Calculated properties

tetragonal barium yttrium hafnium telluride BaY$_2$Hf$_3$Te$_3$ (I4/mmm) by r2SCAN -> volume 28.9 Å³ per atom
Rb2ScCuP2 (P-4m2), (001) surface by HSE06, as a correction to r²SCAN+rVV10 -> ionisation energy by HSE06 1.38 eV, electron affinity by HSE06 at the most stable face -0.64 eV
trigonal barium hafnium tantalum oxide Ba$_8$Hf$_3$Ta$_4$O$_{24}$ (P$\bar{3}$m1) by r²SCAN (on a learned potential's structures, which DFT didn't relax again where its forces were small, with any size correction from that potential's own relaxations) -> migration barrier for interstitial Cu along the easiest path 1.43 eV
triclinic Ca$_3$Li$_6$MgN$_8$P$_2$(10$\bar{1}$) (P1) by r2SCAN -> surface energy 0.97 J/m²
Ni2GaGe (P21) by r2SCAN -> density 8.71 g/cm³, energy above competing phases 61 meV/atom, cohesive energy 4.28 eV/atom, states at Fermi level 0.42 per eV per atom
monoclinic AgCu$_2$KNa$_2$P$_2$ (C2/m) by r²SCANh -> formation energy -0.44 eV per atom
tetragonal zirconium titanium selenide Zr$_2$TiSe$_2$ (I4/mmm) by r²SCAN+rVV10 -> volume 20.8 Å³ per atom
Ta2MoO6 (P-31m) by r²SCAN+U+rVV10 -> density 8.66 g/cm³, energy above competing phases 136 meV/atom
In8AsP7 (F-43m) by r²SCAN+rVV10 -> volume 25.8 Å³ per atom
Sc3Ni7B2 (P63/mmc), (10-12) surface, no spin by r2SCAN -> surface energy 2.25 J/m²
NiSc3O6 (P-1) by r2SCAN -> bulk modulus 182 GPa
Rh2As (Fm-3m) by r²SCAN+rVV10 -> formation energy -0.52 eV per atom
cubic NaSbSe$_2$ (Fd$\bar{3}$m) by r2SCAN -> electronic permittivity by r2SCAN 10.68
rock-salt LaO by r²SCAN+rVV10 -> volume 16.9 Å³ per atom
trigonal magnesium zirconium oxide Mg$_3$Zr$_9$O$_2$ (P321) by r2SCAN -> calculated band gap 0.00 eV
orthorhombic Be$_{13}$C$_5$N$_2$ (Amm2) by r2SCAN -> density 2.42 g/cm³, energy above competing phases 46 meV/atom, cohesive energy 5.31 eV/atom
hexagonal AsC$_2$Cr$_2$Ta(0001) (P6$_3$/mmc) by r2SCAN -> work function 5.50 eV
Rb2Ce2Ti3O10 (Cmce), (010) surface by r2SCAN -> ionization potential 0.80 eV
TiB (Pnma), pH: 7 by a Pourbaix diagram (r²SCAN, with tabulated energies of ions and oxides) -> driving force to decompose in water at pH 7 and 1.23 V 7.07 eV per atom, share of its atoms other than O and H that dissolve or leave as gas at pH 7 and 1.23 V 50 %, volume of the solids with oxygen that it turns into at pH 7 and 1.23 V, over its own 1.5
rhombohedral Co$_5$Ir intermetallic (R$\bar{3}$m) by r2SCAN -> net magnetic moment 0.00 μB per atom
AlGdO$_3$ perovskite (Pnma) by r2SCAN -> density 7.44 g/cm³, energy above competing phases -20 meV/atom, cohesive energy 6.81 eV/atom [experiment: density 7.44 g/cm³ (perovskite)]
monoclinic lanthanum zinc hafnium oxide La$_2$ZnHfO$_6$ (P2$_1$/c) by HSE06 -> volume 13.3 Å³ per atom
orthorhombic Co$_3$Pt$_5$ intermetallic (Cmmm), neutral Pt vacancy, Pt-rich chemical potentials by r2SCAN -> formation energy 1.66 eV
monoclinic Ir$_{13}$O$_{28}$ (P2/m) by r2SCAN (remark: the magnetic order is undecided) -> net magnetic moment 0.00 μB per atom
Li2HfO3 (C2/m) by HSE06 -> calculated least direct gap 6.32 eV
alpha-GaHO$_2$ (Pnma) by r²SCAN+rVV10 -> density 5.26 g/cm³, energy above competing phases -19 meV/atom, cohesive energy 4.55 eV/atom [experiment: density 5.2 g/cm³ (orthorhombic)]
chalcopyrite As$_2$SnZn by HSE06 -> calculated least direct gap 0.70 eV, calculated band gap with spin-orbit coupling 0.58 eV [experiment: band gap 0.59 eV (single crystal), band gap 0.7 eV (polycrystal, thermal gap from Arrhenius slope of high-temperature conductivity)]
monoclinic titanium oxide TiO$_2$ (C2/m) by r2SCAN -> volume 11.7 Å³ per atom [experiment: TiO2 (P42/mnm): volume 10.39 Å³/atom (diffraction)]
orthorhombic N$_4$SiSnZn$_2$(110) (Pna2$_1$) by r²SCAN+rVV10 -> surface energy 1.68 J/m²
cubic ThPt$_5$ intermetallic (F$\bar{4}$3m) by r2SCAN -> density 18.55 g/cm³, cohesive energy 6.56 eV/atom, states at Fermi level 0.553 per eV per atom
rhombohedral CaMg$_2$Ni$_9$ intermetallic (R$\bar{3}$m) by r2SCAN -> shear modulus 68 GPa, Young's modulus 176 GPa
monoclinic Ag$_4$Al$_3$Au$_2$Ga$_3$O$_{12}$ (C2/m) by HSE06 -> calculated band gap 2.37 eV